According to rSCAN, a sheet of 3R-MoS2 (R3m) (1 layer) has an ionization potential of 6.17 eV. In the lab, MoS2 (2H monolayer, P63/mmc) shows an ionisation energy of 6.02 eV (monolayer, UPS). At the r²SCAN level, a (11-20)-oriented ordered Ga0.2Al0.8As0.6Sb0.4 surface (R3m, rhombohedral) (d_slab = 4.2 Å) shows an ionization potential of 5.63 eV. According to revPBE, a (11-20)-oriented Ga2InP2Sb surface (P3m1, trigonal) (d_slab = 4.1 Å) has an ionization potential of 5.13 eV. At the PW91 level, a (0001)-oriented Na3As-type Rb3Sb surface (d_slab = 5.6 Å) shows an ionization potential of 1.17 eV. Experiment gives Rb3Sb (P63/mmc) an ionisation energy of 2.2 eV (film, effective photoemission threshold of photocathode). At the LDA level, a (11-20)-oriented CdSiNSb surface (P3m1, trigonal) (d_slab = 3.9 Å) shows an ionization potential of 5.13 eV. According to PBEsol, the (11-20) surface of In2GaAl2As5 (R3m) (8.3 Å film) has an ionization potential of 5.14 eV. According to PBE, a (11-20)-oriented ordered InP0.5Sb0.5 surface (R3m, rhombohedral) (d_slab = 8.9 Å) has an ionization potential of 4.85 eV. According to PBE, a two-dimensional crystal of 2H-WTe2 (P63/mmc, hexagonal) (2-layer slab) has an ionization potential of 4.64 eV. At the PBE0@PBE level, a sheet of HfZrS4 (C2/m) (2 layers) shows an ionization potential of 7.22 eV. At the r²SCAN level, a sheet of BiSb3Se4Te2 (Pm) (2 layers) shows an ionization potential of 5.34 eV. At the r2SCAN+D3(BJ) level, a two-dimensional crystal of rhombohedral Bi2Se3 (1 monolayer) shows an ionization potential of 6.20 eV. At the PBEsol level, the (110) surface of rock-salt BaS (Fm-3m) (9.1 Å film) shows an ionization potential of 3.92 eV. Experimentally, BaS (cubic, Fm-3m) has an ionisation energy of 4.9 eV (298 K, photoelectric threshold).